Simulation summary

Crystal & Space group & Case & experimental value & Method & Remark & Result \\
\hline
Mg$_{2}$SnGeO$_{6}$ & C2/m & superlattice period 1 + 1 & - & rigid-ion Morse (force field) & - & highest zone-centre vibration of the computed cell 828.0 cm⁻¹ \\
TaMoS$_{3}$Se & Pmc2$_{1}$ & - & - & r2SCAN+rVV10 & - & density of states within about 0.4 eV of the Fermi level 0.420 states/eV per atom \\
SnZnTeSe & P3m1 & - & - & rev-vdW-DF2 & - & hole mass (harmonic mean over directions) 0.393 m_e \\
Rb2K2AgAuP2 & C2 & 1 + 1 superlattice & - & PET-OMat-S (machine-learned potential) & - & shear modulus (Hill average) 8.33 GPa; Young's modulus (Hill average) 21.90 GPa; highest zone-centre vibration of the computed cell 293.4 cm⁻¹; Poisson's ratio (Hill average) 0.315; longitudinal speed of sound in a polycrystal 2.729 km/s; transverse speed of sound in a polycrystal 1.418 km/s \\
delafossite AgScO2 & R-3m & - & - & hybrid DFT (HSE06) & - & formation energy -2.40 eV/atom \\
HfZrFeNi & Amm2 & - & - & HISS & - & density of states within about 0.4 eV of the Fermi level 0.535 states/eV per atom \\
NbWC2 & Pmc21 & 2 + 2 superlattice & - & DFT (r2SCAN) & - & density of states within about 0.4 eV of the Fermi level 0.533 states/eV per atom \\
VRu$_{2}$Zn & P4/mmm & - & - & MS-PBEl & doubtful: it includes the strain energy of another functional's geometry & formation energy -0.29 eV/atom \\
Co$_{4}$Rh & I4/m & - & - & PET-OMat-S (machine-learned potential) & - & bulk modulus 142 GPa \\
CuPN$_{2}$ & I$\bar{4}$2d & - & - & rSCAN & doubtful: it includes the strain energy of another functional's geometry & formation energy -0.23 eV/atom \\
Pd2Pt2CoNi & P21/m & 2 + 2 superlattice & - & DFT-PBEsol & - & density 14.80 g/cm³; mean distance to the nearest neighbour 2.581 Å; lattice constant a 5.392 Å; lattice constant b 2.695 Å; lattice constant c 22.25 Å; β of the conventional cell 90.00 ° \\
Cu$_{2}$TlInSe$_{4}$ & I$\bar{4}$ & superlattice period 1 + 1 & - & DFT (r2SCAN) & - & volume 25.2 Å³/atom \\
In2SeS & P4/nmm & 4 + 4 superlattice & - & DFT-PBEsol & - & volume 23.3 Å³/atom \\
BaSrO$_{4}$ & C2/m & superlattice period 1 + 1 & - & MACE-MPA-0 (machine-learned potential) & - & bulk modulus 81 GPa \\
V$_{4}$MnCrAl$_{2}$ & P$\bar{4}$m2 & superlattice period 1 + 1 & - & PET-OMat-S (machine-learned potential) & - & shear modulus (Hill average) 53.40 GPa; Young's modulus (Hill average) 142.7 GPa; highest zone-centre vibration of the computed cell 396.9 cm⁻¹; Poisson's ratio (Hill average) 0.336; longitudinal speed of sound in a polycrystal 6.111 km/s; transverse speed of sound in a polycrystal 3.038 km/s \\
ZrNbMo$_{2}$SiGe & P2$_{1}$ & superlattice period 2 + 2 & - & HISS & - & volume 16.1 Å³/atom \\
CVMo & P3m1 & 1 + 1 superlattice & - & DFT (r2SCAN) & - & volume 11.6 Å³/atom \\
Sc$_{3}$TiNiPt & Pmma & superlattice period 2 + 2 & - & DFT-PBEsol & - & volume 17.4 Å³/atom \\
HfTiPd2Ni2Al2 & P-4m2 & 1 + 1 superlattice & - & DFT (LDA) & - & density of states within about 0.4 eV of the Fermi level 0.651 states/eV per atom \\
Ta$_{2}$WFe & P4/mmm & - & - & DFT (r2SCAN) & - & density of states within about 0.4 eV of the Fermi level 0.682 states/eV per atom; spin polarisation near the Fermi level 20.44 %; largest spin moment on one atom 1.817 μB; orbital moment of the most magnetic element 0.098 μB \\
Ge$_{2}$AsP & Aem2 & superlattice period 4 + 4 & - & DFT (r2SCAN) & - & density 5.454 g/cm³; mean distance to the nearest neighbour 2.438 Å; lattice constant a 20.43 Å; lattice constant b 5.124 Å; lattice constant c 5.842 Å; mean distance from P to its 5 nearest neighbours 2.539 Å \\
RuNiAu$_{2}$ & P4mm & - & - & v2-sregTM & - & density of states within about 0.4 eV of the Fermi level 1.006 states/eV per atom \\
Pb3SnSe2Te2 & Cm & - & - & r2SCAN+rVV10 & doubtful: it includes the strain energy of another functional's geometry & formation energy -0.52 eV/atom \\
ZnHfO$_{3}$ & R3c & - & - & HSE06+BSE & - & refractive index at 589 nm with excitons 2.094 \\
SiSe2 & I-42d & - & SiSe2 (Ibam): volume 28.25 Å³/atom (diffraction) & hybrid DFT (HSE06) & - & volume 26.6 Å³/atom \\
rock-salt PbTe & Fm$\bar{3}$m & - & volume 33.90 Å³/atom (diffraction) & hybrid DFT (HSE06) & - & volume 34.6 Å³/atom \\
Bi$_{2}$Se$_{2}$ICl & P3m1 & superlattice period 2 + 2 & - & optPBE-vdW & - & volume 33.8 Å³/atom \\
AgScS$_{2}$ & I$\bar{4}$2d & - & - & DFT (r2SCAN) & - & volume 24.2 Å³/atom \\
Sc4CoZnAl2 & R-3m & - & - & SevenNet-0 (machine-learned potential) & - & shear modulus (Hill average) 20.04 GPa; Young's modulus (Hill average) 55.10 GPa; elastic constant C11 102.4 GPa; elastic constant C12 58.89 GPa; elastic constant C13 55.42 GPa; elastic constant C33 116.6 GPa \\
NbCo2 & Fd-3m & - & - & DFT (LDA) & - & density of states within about 0.4 eV of the Fermi level 1.511 states/eV per atom \\
Co2AlSi2 & P-3m1 & - & - & DFT (r2SCAN) & - & volume 12.0 Å³/atom \\
KRbTiCl$_{5}$ & Pmmm & superlattice period 1 + 1 & - & rMS-RPBEl & - & magnetic moment 0.12 μB/atom \\